First-principles data

## Ge3Si12Sn (R3m, #160)
r2SCAN results
remark: doubtful: the gap is so narrow that the bands may be crossed or inverted
computed smallest direct gap: 0.649 eV

## YSc2N3 (yttrium scandium nitride) (C2/m, #12), under biaxial strain of +0.5% in the (001) plane
r2SCAN results
computed smallest direct gap: 1.131 eV

## GeO8SiSn2 (I-4, #82)
rSCAN results
computed smallest direct gap: 1.936 eV

## Ge4HfO16Si2Zr (C2/m, #12), under biaxial strain of -2.25% in the (001) plane
HSE06@PBE results
computed smallest direct gap: 3.828 eV

## magnesium selenate (MgSeO4) (Cmcm, #63)
LAK results
computed smallest direct gap: 3.996 eV

## PtS2Se2Sn, isolated sheet, +1% in-plane uniaxial strain perpendicular to the shortest lattice vector
PBE0@PBE results
computed smallest direct gap: 2.661 eV

## O16Si3Sn9 (C222, #21), under biaxial strain of +3% in the (001) plane
HSEsol results
computed smallest direct gap: 2.455 eV

## molybdenum ditelluride (MoTe2), isolated sheet
HSE06 results
computed smallest direct gap: 1.551 eV

## B12PbSn (P4/mmm, #123), at a pressure of 6 GPa
PBEsol results
computed smallest direct gap: 0.804 eV

## LaScO3 (Pmm2), on the lattice of GdScO3
PBE results
computed smallest direct gap: 1.814 eV
experiment: unstrained LaScO3 (Pnma): band gap 6.0 eV (onset of optical conductivity)

## GeSi5 (P3m1, #156), under biaxial strain of +0.75% in the (0001) plane
GW (G₀W₀@PBE) results
computed smallest direct gap: 1.819 eV

## Ag3VO4 (P-1), +2% biaxial strain in the (001) plane
r2SCAN results
computed smallest direct gap: 1.463 eV